Computed values

crystal & space group & case & functional & atomic volume [Å³ per atom] & measured \\
\hline
CsNbCl$_{6}$ & F$\bar{4}$3m & - & MS-B86bl & 43.9 & - \\
thiourea (CH$_{4}$N$_{2}$S) phase VI & Pnma & at p = 6 GPa & rVV10 & 8.5 & - \\
Ti$_{5}$Mo$_{4}$Ir & P4/mmm & - & r2SCAN-L & 15.6 & - \\
BeCdSnO$_{4}$ & P$\bar{4}$2$_{1}$m & - & r²SCAN & 12.7 & - \\
InGa$_{2}$B$_{2}$Bi$_{5}$ & R3m & - & GGA-PBEsol & 28.2 & - \\
Fe$_{3}$Al$_{5}$ & P4/mmm & - & rMS-RPBEl & 12.5 & - \\
Cu$_{2}$MnZrS$_{4}$ & Fmm2 & - & HISS & 20.9 & - \\
ThSi2-type YSi$_{2}$ & I4$_{1}$/amd & (001)-plane biaxial strain: +3.6% & PET-OMat-S (machine-learned potential) & 19.4 & unstrained YSi2 (P6/mmm): volume 17.53 Å³/atom (diffraction) \\
FeCo$_{2}$Rh & I4/mmm & - & PET-OMat-S (machine-learned potential) & 12.1 & - \\
In$_{2}$Ga$_{2}$N$_{3}$As & P3m1 & -1.6% strain applied along the [0001] axis & r²SCAN & 16.0 & - \\
Sc$_{4}$CoPd$_{2}$Zn & R$\bar{3}$m & - & r²SCAN & 17.3 & - \\
cubic CaSiO$_{3}$ perovskite & - & at p = 9 GPa & AM05 & 8.9 & CaSiO3 (P-1) at ambient pressure: volume 13.36 Å³/atom (diffraction) \\
RuCo4NiPt2 & R-3m & - & GGA-PBEsol & 12.2 & - \\
WPt$_{2}$SSe$_{5}$ & P3m1 & - & rev-vdW-DF2 & 21.0 & - \\
Ca3IrO6 & Fm-3m & - & r²SCAN & 13.5 & - \\
C$_{12}$H$_{16}$CdN$_{2}$S$_{8}$ & C2/m & (010)-plane biaxial strain: +1.6% & rVV10 & 13.8 & - \\
Y$_{2}$Ni$_{2}$In & Immm & - & r²SCAN & 20.0 & - \\
RbCuMnTe$_{2}$ & I$\bar{4}$m2 & - & GGA-PBEsol & 27.6 & - \\
Zr$_2$Pt$_2$Te$_3$Se$_5$ & Pm & -0.8% uniaxial strain parallel to [010] & rev-vdW-DF2 & 25.0 & - \\
Ga$_{2}$AlP$_{3}$ & P3m1 & - & GGA-PBEsol & 20.2 & - \\
FeZn$_{2}$Al$_{3}$Ga$_{3}$ & P$\bar{6}$2m & - & r²SCAN & 14.9 & - \\
PbGe$_{2}$SSe$_{2}$ & Imm2 & - & MACE-MPA-0 (machine-learned potential) & 25.3 & - \\
Tl2GeSe3 & P-1 & -1.5% biaxial strain in the (001) plane & r²SCAN & 29.8 & - \\
Ti3Fe4In & P4/mmm & - & SevenNet-l3i5 (machine-learned potential) & 13.5 & - \\